Simulation summary

According to DFT-LDA, Ge2SeTe (P21/m) has an atomic volume of 23.3 Å³/atom.

At the GGA-PBEsol level, SnPb2GeSi8 (Cm) shows an atomic volume of 24.0 Å³/atom.

Measurements on Ni (Fm-3m) find a volume of 10.94 Å³/atom (diffraction). According to MACE-MPA-0 (machine-learned potential), hcp Ni (P6₃/mmc) has an atomic volume of 10.9 Å³/atom.

In the lab, Sc2O3 (Ia-3) shows a volume of 11.80 Å³/atom (diffraction). According to r²SCAN, Sc₂O₃ (P-3m1) has an atomic volume of 11.0 Å³/atom.

At the CHGNet 0.3.0+D3(BJ) (machine-learned potential) level, SnZrS₄ (P2/m) shows an atomic volume of 22.0 Å³/atom.

Measurements on Pd2Si (P-62m) find a volume of 13.94 Å³/atom (diffraction). According to GGA-PBEsol, Pd2Si (P-62m) has an atomic volume of 13.9 Å³/atom.

According to GGA-PBEsol, AlIn₅N₆ (P31m) has an atomic volume of 14.5 Å³/atom.

At the PET-OMAD-S (machine-learned potential) level, Cu₄ScY₃ (Im-3m) shows an atomic volume of 19.2 Å³/atom.

At the GGA-PBEsol level, Si2CGe (P3m1) shows an atomic volume of 15.0 Å³/atom.

Experiment gives Ag (Fm-3m) a volume of 17.06 Å³/atom (diffraction). At the GGA-PBE level, Ag (R-3m) shows an atomic volume of 17.8 Å³/atom.

According to GGA-PBE, Al₂GaScN₄ (P2/m) has an atomic volume of 9.6 Å³/atom.

When Li (Fm-3m) is measured, the volume is 21.35 Å³/atom (diffraction). According to revPBE, face-centered cubic Li has an atomic volume of 20.7 Å³/atom.

At the PET-OMat-S (machine-learned potential) level, Al₂Ga₂P₃N (Fmm2) shows an atomic volume of 17.9 Å³/atom.

According to PET-MAD-S 1.6 (machine-learned potential), NbTiN₂ (P4/mmm) has an atomic volume of 10.2 Å³/atom.

According to SevenNet-l3i5 (machine-learned potential), Sn₂Mg₂As₃ (R3m) has an atomic volume of 23.9 Å³/atom.

Experimentally, TaNO (P21/c) has a volume of 10.66 Å³/atom (diffraction). At the r2SCAN+D3(BJ)-ATM level, beta-TaNO (P21/c) shows an atomic volume of 10.6 Å³/atom.

In experiments on TiN (Fm-3m), the volume is 9.51 Å³/atom (diffraction). At the GGA-PBEsol level, rock-salt TiN (Fm-3m) shows an atomic volume of 9.3 Å³/atom.

According to GGA-PBE, Ru₆YLaB₄ (P6/mmm) has an atomic volume of 13.5 Å³/atom.

Experimentally, CaZrO3 (Pm-3m) has a volume of 12.99 Å³/atom (diffraction). According to r²SCAN, CaZrO3 (Imma) has an atomic volume of 13.1 Å³/atom.

At the GGA-PBEsol level, InNi₂ZrAl (Cmmm) shows an atomic volume of 15.7 Å³/atom.

At the MACE-MPA-0 (machine-learned potential) level, Mo₂WC₃ (P-6m2) shows an atomic volume of 10.3 Å³/atom.

According to SevenNet-0 (machine-learned potential), FeSi-type RuGe has an atomic volume of 14.7 Å³/atom.

According to PET-MAD-S 1.6+D3(BJ) (machine-learned potential), KYF2I2 (R3m) has an atomic volume of 26.8 Å³/atom.

At the GGA-PBEsol level, Al₃AsP₂O₁₂ (C2) shows an atomic volume of 13.4 Å³/atom.